hcp cobalt (space group No. 194), biaxially strained by -1.2% in the (0001) plane
functional: MEAM (force field)
remark: without LO-TO splitting
highest-frequency Γ mode without LO–TO splitting: 269 1/cm

rock-salt barium sulfide
functional: DFT-PBE
remark: without LO-TO splitting
highest-frequency Γ mode without LO–TO splitting: 137 1/cm
observed: highest zone-centre phonon = 150 cm⁻¹ (infrared reflection TO mode)

trigonal AuCu2 (space group No. 164), -3% [0001] uniaxial strain
functional: PET-OMAD-S (machine-learned potential)
remark: without LO-TO splitting
highest-frequency Γ mode without LO–TO splitting: 253 1/cm

TiWMoSi6 (space group Fmm2)
functional: MACE-MPA-0 (machine-learned potential)
remark: without LO-TO splitting
highest-frequency Γ mode without LO–TO splitting: 387 1/cm

AlB2-type vanadium diboride, +1.6% [1-100] uniaxial strain
functional: DFT-PBEsol
remark: without LO-TO splitting
highest-frequency Γ mode without LO–TO splitting: 934 1/cm

monoclinic AgAl2Cu (space group No. 10), +2.4% biaxial strain parallel to (001), zero out-of-plane strain
functional: DFT-PBE
remark: without LO-TO splitting
highest-frequency Γ mode without LO–TO splitting: 304 1/cm

trigonal BInN2 (space group No. 156)
functional: DFT-PBE
remark: without LO-TO splitting
highest-frequency Γ mode without LO–TO splitting: 1121 1/cm

Pb2HfZrO6 (space group I4mm)
functional: DFT-PBEsol
remark: without LO-TO splitting
highest-frequency Γ mode without LO–TO splitting: 815 1/cm

tetragonal FeLaSi (space group No. 129), -0.5% [110] uniaxial strain
functional: MACE-MPA-0 (machine-learned potential)
remark: without LO-TO splitting
highest-frequency Γ mode without LO–TO splitting: 345 1/cm

SeTeW, freestanding sheet, under an in-plane biaxial strain of +2.25%
functional: Stillinger-Weber (force field)
remark: without LO-TO splitting
highest-frequency Γ mode without LO–TO splitting: 340 1/cm

hexagonal Mn3Pd (space group No. 187)
functional: PET-OMat-S (machine-learned potential)
remark: without LO-TO splitting
highest-frequency Γ mode without LO–TO splitting: 258 1/cm

trigonal AuInSe2 (space group No. 156)
functional: SevenNet-0 (machine-learned potential)
remark: without LO-TO splitting
highest-frequency Γ mode without LO–TO splitting: 173 1/cm

orthorhombic indium arsenate (space group No. 63)
functional: SevenNet-0 (machine-learned potential)
remark: without LO-TO splitting
highest-frequency Γ mode without LO–TO splitting: 834 1/cm

cubic CdIrLi2 (space group No. 216)
functional: DFT-PBEsol
remark: without LO-TO splitting
highest-frequency Γ mode without LO–TO splitting: 385 1/cm

Ba2NbSnSe6 (space group P4/mmm)
functional: SevenNet-l3i5 (machine-learned potential)
remark: without LO-TO splitting
highest-frequency Γ mode without LO–TO splitting: 228 1/cm

cubic CdLi2Sn (space group No. 225)
functional: PET-MAD-S 1.6 (machine-learned potential)
remark: without LO-TO splitting
highest-frequency Γ mode without LO–TO splitting: 310 1/cm